First-principles data

With HSE06, we obtain for Ca₁₆CN₈F₇ in P1̄ a highest magnetic moment on any atom of 1.87 μB and a magnetization of 0.00 T.
Calculations on the (100) RbBa₄Sb₃O surface in I4/mcm with r2SCAN+rVV10 yield a γ_surf of 0.45 J m-2.
Calculations on V₂O₃(SeO₄)₂ in C2/c with r2SCAN yield a high-frequency dielectric constant ε_∞ (r2SCAN) of 4.10.
Calculations on the Pt_Si defect in HP3-SiS₂ with the study of a defect (r2SCAN, against HSE06's band edges, with one trapped carrier's self-interaction removed) yield a formation energy of the defect with the Fermi level at mid-gap, under growth conditions that favour it of 2.45 eV.
With r2SCAN+U, with Gd³⁺ and U = 5 eV, we obtain for Gd3AlO6 in Cmc21 (U: 5, valence: 3) a r2SCAN+U energy of the highest occupied 4f state of -4.7 eV and a lowest empty 4f level in r2SCAN+U of 6.9 eV.
Calculations on Li₄NiFe₃(PO₄)₄ in Pm with r2SCAN+U yield a calculated E_g of 2.50 eV.
Calculations on the Znᵢ defect in Hg₃SeS₂ in Cc with a hydrogen-like model (on r2SCAN+rVV10's band mass) (remark: a hydrogen-like estimate) yield a donor CTL below the CB minimum of 0.00 eV and a min(E_T − E_V, E_C − E_T) for the deepest defect level of 0.01 eV.
With r2SCAN, we obtain for Ge₅Te₆ in P3̄1c a shear modulus of 16 GPa and a Young's modulus (Y) of 39 GPa.
With r2SCAN+rVV10, we obtain for bismutocolumbite (BiNbO₄) (remark: with most of the surface rearranged) an elongation of the equilibrium crystal shape of 1.03, a flatness of the Wulff construction of 1, a largest {hkl} Wulff area fraction of 53 %, an average surface energy γ_avg of the Wulff particle of 0.91 J m-2, a formation energy of a 5 nm nanoparticle of -2.253 eV/atom and a Wulff shape sphericity Ψ of 0.93.
With r2SCAN+rVV10, we obtain for Na2CuAlP2 in Ibam a shear modulus of 35 GPa and a Young's modulus (Y) of 87 GPa.
With r2SCAN, we obtain for the (112̄0) Sc₃Cu₂Ga surface in P3̄m1 (remark: on (11−20), O next to Sc, H to Cu and Sc) a r2SCAN activation energy for dissociation of adsorbed H₂O of 0.03 eV, an adsorption energy ΔE_ads of H₂O dissociated into neighboring fragments, calculated with r2SCAN of -3.57 eV and a DFT-r2SCAN transition-state energy for bond cleavage in H₂O of -1.125 eV.
With r2SCAN+rVV10, we obtain for CuGa₃As₂Se₂ in P4̄m2 a calculated E_g of 0.34 eV.
Calculations on the (213̄1) CeRh₃B₂ surface in P6/mmm with r2SCAN yield a γ_surf of 1.91 J m-2.
With r2SCAN, we obtain for Sc₅Sb₄S in I4/mmm an elongation of the equilibrium crystal shape of 1.01, a flatness of the Wulff construction of 1, a largest {hkl} Wulff area fraction of 67 %, an average surface energy γ_avg of the Wulff particle of 0.47 J m-2, a formation energy of a 5 nm nanoparticle of -1.164 eV/atom and a Wulff shape sphericity Ψ of 0.81.
With r2SCAN, against HSE06's band edges, we obtain for interstitial Mn in La3ScO6 in R-3 a donor CTL below the CB minimum of 1.35 eV, an energy of the defect's acceptor level (E_VBM = 0) of 4.80 eV and a min(E_T − E_V, E_C − E_T) for the deepest defect level of 2.25 eV.
With r2SCAN, we obtain for the (112) surface of ThPt2Si2 in P4/nmm an electron work function of 4.02 eV.
With r2SCAN, we obtain for LaMg₃Mn₂O₈ in Amm2 a heat of formation of -2.46 eV/atom.
Calculations on Bi₂Si₃O₉ in P6₃/m with r2SCAN yield a heat of formation of -2.45 eV/atom.
Calculations on the (010) Y₂AlSe surface in Cmcm with r2SCAN yield an electron work function of 3.15 eV.
Calculations on BiMoO₄ in P2/c with r2SCAN yield a shear modulus of 54 GPa and a Young's modulus (Y) of 144 GPa.
Calculations on Ac2BiO2 in I4/mmm with r2SCAN yield a heat of formation of -2.88 eV/atom.
Calculations on Ba5P4 in Cmce with r2SCAN+rVV10 yield a volume of 32.3 Å³/atom. In experiments on Ba5P4 (Pnma), the volume is 32.10 Å³/atom (diffraction).
Calculations on the (202̄1) BaMg₂Au₃ surface in P6/mmm with r2SCAN yield a γ_surf of 0.66 J m-2.
Calculations on Pb3GeI8 in R-3m with r2SCAN+rVV10 yield a ρ of 5.84 g/cc, an energy relative to the most stable decomposition products of 10 meV per atom and an energy of cohesion of 2.70 eV/atom.
Calculations on Cd₂SeS in P3m1 with r2SCAN+D4 yield a ρ of 5.21 g/cc and an energy relative to the most stable decomposition products of 8 meV per atom.
Calculations on the (101) KCd₂Sb₂ surface in P4/nmm with r2SCAN+rVV10 yield an electron work function of 3.17 eV.
Calculations on the (100) Na₂SnBi surface in P4/mmm with r2SCAN+rVV10 yield a γ_surf of 0.31 J m-2.
With r2SCAN, we obtain for the (21-30) surface of hexagonal antiperovskite Ba3SbN in P63/mmc (remark: perhaps lowered by a distortion) a γ_surf of 0.55 J m-2.
With PBEsol, we obtain for ZrCuSiAs in P4/nmm a ρ of 6.81 g/cc, an energy relative to the most stable decomposition products of -3 meV per atom and a DOS(E_F) of 0.16 per eV per atom.
Calculations on W₃B₂ in P4/mbm (face: (2 0 1), rich: B) with LDA yield a surface energy of the most stable (201) termination in the B-rich limit of 3.17 J m-2 and a work function of the most stable (201) termination in the B-rich limit of 5.10 eV.
Calculations on Li₅ScO₄ in P2/m with r2SCAN yield a heat of formation of -2.46 eV/atom.
Calculations on the V_Zn[0] defect in K₂Zn₃Se₄ in Ibam (Zn-rich) with r2SCAN+rVV10 yield a formation energy of 2.70 eV.